Calculated properties

1. double perovskite Ca2FeOsO6 (#14): GGA-PBEsol (remark: doubtful) largest local magnetic moment (spin contribution) 3.556 Bohr magnetons
2. cubic Cr1 F6 La1 (001) surface (#225), film 12.6 angstroms in thickness: TASK largest local magnetic moment (spin contribution) 3.010 Bohr magnetons
3. rhombohedral Ba1 Mn1 O8 S2 (#148), neutral Mn_i, 36-site supercell: GGA-PBEsol largest local magnetic moment (spin contribution) 4.339 Bohr magnetons
4. Pb2FeTaO6 (I4/m), (100) surface, 8.4 Å film: r2SCAN+rVV10 (remark: not the ground state) largest local magnetic moment (spin contribution) 4.039 Bohr magnetons
5. monoclinic Cl3 Ti1 (#15), atomically thin sheet, 2 monolayers: r2SCAN+D3(BJ) largest local magnetic moment (spin contribution) 0.861 Bohr magnetons
6. monoclinic S10 Sn2 Ti2 V1 (#12): r²SCAN largest local magnetic moment (spin contribution) 1.062 Bohr magnetons
7. trigonal Ca1 F6 Ga1 In1 (#149), Mg_In, 25% Mg doping: HSE (remark: doubtful: the result may have an error that comes from the set-up or the analysis) largest local magnetic moment (spin contribution) 0.116 Bohr magnetons
8. monoclinic Ag1 Cl6 Cr1 Tl2 (#12): HLE17 largest local magnetic moment (spin contribution) 3.224 Bohr magnetons
9. hexagonal Ba3 O9 Sr1 Ta2 (#176), neutral Sr_Ta, 30-site supercell: r²SCAN (remark: doubtful) largest local magnetic moment (spin contribution) 0.817 Bohr magnetons
10. H2VSeO5 (P-1): r2SCAN+D3(BJ) largest local magnetic moment (spin contribution) 0.777 Bohr magnetons
11. tetragonal Co5 Nb1 Ti4 (110) surface (#123), film 8.2 angstroms in thickness: GGA-PBEsol (remark: doubtful) largest local magnetic moment (spin contribution) 0.170 Bohr magnetons
12. tetragonal Cr2 Sn1 Te4 (#141): AM05 largest local magnetic moment (spin contribution) 3.243 Bohr magnetons
13. orthorhombic Al2 Mn1 O8 W1 (100) surface (#65), film 9.3 angstroms in thickness: r2SCAN+rVV10 (remark: doubtful: the cell isn't fully relaxed) largest local magnetic moment (spin contribution) 3.510 Bohr magnetons
14. cubic Al1 Mn1 (#221): GGA-PBEsol largest local magnetic moment (spin contribution) 1.847 Bohr magnetons; vs measured: Al1 Mn1 (τ, P4/mmm): ordered moment = 1.94 μB (for Mn)
15. monoclinic F5 Li2 Mo1 O1 (#8), neutral V_F (site 2 of 3), 27-site supercell: GGA-PBEsol (remark: doubtful: differences from other cells or methods may come from unequal k-meshes, smearings or other settings) largest local magnetic moment (spin contribution) 0.864 Bohr magnetons
16. cubic Ag1 Cl6 Cr1 Rb2 (#225), neutral Ag_Cr, 40-site supercell: r2SCAN+rVV10 largest local magnetic moment (spin contribution) 2.831 Bohr magnetons
17. TlMnCl3 (Pnma), (010) surface, 3.8 Å film: GGA-PBEsol largest local magnetic moment (spin contribution) 4.242 Bohr magnetons
18. cubic Cr1 Cs2 F6 Na1 (110) surface (#225), film 9.2 angstroms in thickness: LDA+U largest local magnetic moment (spin contribution) 2.823 Bohr magnetons
19. CrBr2 (P42/mnm): PBEsol+U largest local magnetic moment (spin contribution) 3.745 Bohr magnetons
20. V2TiO5 (Cmcm), (010) surface, 9.6 Å film: r²SCAN largest local magnetic moment (spin contribution) 1.598 Bohr magnetons
21. cubic O12 Re1 U3 (#229): HSE largest local magnetic moment (spin contribution) 0.250 Bohr magnetons
22. rhombohedral Er1 O2 Rb1 (#166): GGA-PBEsol largest local magnetic moment (spin contribution) 2.858 Bohr magnetons
23. LaMn3Ge2 (P63/mmc), Cu substituting for Mn (7-fold site), 4.17% Cu: r²SCAN largest local magnetic moment (spin contribution) 3.804 Bohr magnetons
24. triclinic Cu5 O13 Sc5 (#1): LDA+U largest local magnetic moment (spin contribution) 0.591 Bohr magnetons
25. gamma-Ni2SiO4: TASK largest local magnetic moment (spin contribution) 1.679 Bohr magnetons; vs measured: Ni2SiO4 (Pnma): ordered moment = 2.03 μB (for Ni, 2 K, neutron powder diffraction)
26. Cd1 F4 Ni1, (010) thin film, approximately 10 Å in thickness, {110}-oriented in the parent tetragonal frame, bromine in place of the outermost fluorine: HSEsol largest local magnetic moment (spin contribution) 1.792 Bohr magnetons
27. beta-Sr2SiO4 (P21/c), Hf substituting for Sr (8-fold site), 1 in 8: r²SCAN (remark: doubtful: differences from other cells or methods may come from unequal k-meshes, smearings or other settings) largest local magnetic moment (spin contribution) 0.710 Bohr magnetons
28. LiFeAl2O6 (C2/m), (010) surface, 4.2 Å film: HISS (remark: not the ground state) largest local magnetic moment (spin contribution) 3.135 Bohr magnetons
29. IrRh2CoO8 (Cmmm), neutral Rh vacancy, 24-atom cell: HSEsol largest local magnetic moment (spin contribution) 0.698 Bohr magnetons
30. trigonal Cl6 Cs2 Pu1 (#164): MS1 largest local magnetic moment (spin contribution) 4.287 Bohr magnetons
31. beta-ZnMoO4, Re_Zn, 1 out of 4: GGA-PBEsol (remark: doubtful: differences from other cells or methods may come from unequal k-meshes, smearings or other settings) largest local magnetic moment (spin contribution) 0.238 Bohr magnetons
32. trigonal As1 In6 P4 Sb1 (#156), neutral Sb_In (site 5 of 6), 36-site supercell: LDA largest local magnetic moment (spin contribution) 0.000 Bohr magnetons